compound & symmetry & system & theory & volume [Å^3/atom] & expt. \\
\hline
tetragonal Ga8Te & I4/mmm, #139 & - & r2SCAN & 19.9 & - \\
Mg3Ag2Ga9 & Immm & - & r2SCAN & 18.0 & - \\
MgCd4Te5 & I-4 & - & r²SCAN+rVV10 & 34.3 & - \\
triclinic (XeF2)(N2O4) & P-1, #2 & - & optB86b-vdW & 16.1 & - \\
triclinic Ca10InNb5O24 & P-1, #2 & - & HSE06 & 12.7 & - \\
MoGe2 & Pnma & - & r2SCAN & 15.7 & volume = 15.65 Å³/atom (diffraction) \\
monoclinic AsTe2Se6 & C2/m, #12 & - & vdW-DF-cx & 25.2 & - \\
cubic Ni6ZnSb & Fm-3m, #225 & - & r2SCAN & 11.8 & - \\
trigonal Ga2S3 & P-3m1, #164 & - & HSE06+D3 & 19.6 & Ga2S3 (Cc): volume = 21.34 Å³/atom (294 K, diffraction) \\
cubic Li3VS4 & P-43m, #215 & - & r2SCAN & 26.1 & - \\
hexagonal Ho5Tl4 & P63/mcm, #193 & - & r²SCAN+rVV10 & 26.8 & - \\
trigonal Mg7Tl2 & P-31m, #162 & - & r2SCAN & 23.3 & - \\
orthorhombic Mn3Fe & Pmmm, #47 & - & r2SCAN & 13.2 & - \\
A15 Nb3Ge & - & - & r2SCAN & 17.0 & volume = 17.25 Å³/atom (diffraction) \\
rhombohedral Mg2Pd3In3 & R-3m, #166 & - & r2SCAN & 20.0 & - \\
tetragonal Tl3In5Se8 & P422, #89 & - & r²SCAN+rVV10 & 27.7 & - \\
Mn3Co4Sn & I4/mmm & - & r2SCAN & 12.3 & - \\
monoclinic Pd8Ge2Si & C2/m, #12 & - & r2SCAN & 14.9 & - \\
orthorhombic TiNi2B4 & Immm, #71 & - & r2SCAN & 8.2 & - \\
rhombohedral CdInAsS & R3m, #160 & - & r2SCAN & 27.0 & - \\
orthorhombic BiCl3 & Pnma, #62 & spin-restricted & r²SCAN+rVV10 & 26.0 & BiCl3 (Pna21): volume = 27.58 Å³/atom (diffraction) \\
Ba2YCu2CoO7 & Pmmm & - & r2SCAN & 13.4 & - \\
Ti3P-type Nb3Si & P42/n, #86 & - & r2SCAN & 17.0 & volume = 16.95 Å³/atom (diffraction) \\
orthorhombic Mg2CdZn2Se5 & Imm2, #44 & - & r2SCAN & 25.3 & - \\
Au2TeS & Cm & - & r2SCAN & 25.9 & - \\
rhombohedral SrSn3 & R-3m, #166 & - & r2SCAN & 29.7 & - \\
Ba2Sc2O5 & Ima2 & - & r2SCAN & 16.3 & - \\
orthorhombic Ti3GaN & Cmcm, #63 & - & r2SCAN & 13.5 & - \\
monoclinic LaB3O6 & C2/c, #15 & - & r²SCANh & 10.5 & volume = 10.53 Å³/atom (diffraction) \\
orthorhombic Tb2Co2In & Cmmm, #65 & - & r2SCAN & 21.0 & - \\
hexagonal BaGeTeO6 & P-6c2, #188 & - & r²SCAN+rVV10 & 14.5 & - \\
YB2C2 & P4/mbm & - & r2SCAN & 10.2 & - \\